DFT results

| formula | symmetry | case | theory | remark | result | expt. |
|---|---|---|---|---|---|---|
| Ir2PtCuAl8 | C222 | +2.4% uniaxial strain along [001], other dimensions held | DFT-PBEsol | - | energy relative to the unstrained cell 5.603 meV/atom; uniaxial stress, positive in tension 4.743 GPa | - |
| BaSnO2S | P4/mmm | at 2 GPa | DFT-PBEsol | - | calculated band gap 0.00 eV | - |
| monoclinic ordered Hf₀.₅Zr₀.₅I₂Cl₂ | P2 | - | DFT (LDA) | doubtful: it includes the strain energy of another functional's geometry | energy of formation -1.66 eV per atom | - |
| MgZn3S4 | P3m1 | -3.6% uniaxial strain along [0001], other dimensions held | DFT-PBEsol | without LO-TO splitting | top optical phonon 407 cm⁻¹ | - |
| hexagonal LaPd₅ | P6/mmm | +3% (0001) biaxial strain | DFT-PBE | - | volume 19.5 Å³ per atom | unstrained LaPd5 (P6/mmm): volume = 17.97 Å³/atom (diffraction) |
| cubic Co₄Al₃Fe | Im3̄m | - | DFT (LDA) | - | volume 10.8 Å³ per atom | - |
| α-cristobalite GaPO₄ | - | - | DFT-PBEsol | doubtful: it includes the strain energy of another functional's geometry | energy of formation -2.06 eV per atom | GaPO4 (trigonal, P3121): formation enthalpy = -1413 kJ/mol, or -2.441 eV/atom |
| hexagonal AlMoCo₆ | P6̄m2 | - | EAM (force field) | - | bulk modulus 142 GPa | - |
| Nb3AsP2 | Cm | Cm order with 25% unlike pairs | DFT-PBE | - | volume 16.5 Å³ per atom | - |
| zinc-blende NbN | F4̄3m | - | DFT-PBE | - | density of states within about 0.2 eV of the Fermi level 0.706 states/eV per atom; mean Fermi velocity 3.620 10⁵ m/s; energy relative to the wurtzite structure 38.10 meV/atom | - |
| rhombohedral ordered CdS₀.₂Te₀.₈ | R3m | uniaxially strained by +1.6% along [112̄0], zero transverse strain | DFT-PBEsol | doubtful: the gap is so narrow that the bands may be inverted | hole mass (harmonic mean over directions) 0.112 m_e | - |
| 2H-InCuO2 | P63/mmc | at 3 GPa | DFT-PBE | doubtful | hole mass (harmonic mean over directions) 2.887 m_e | - |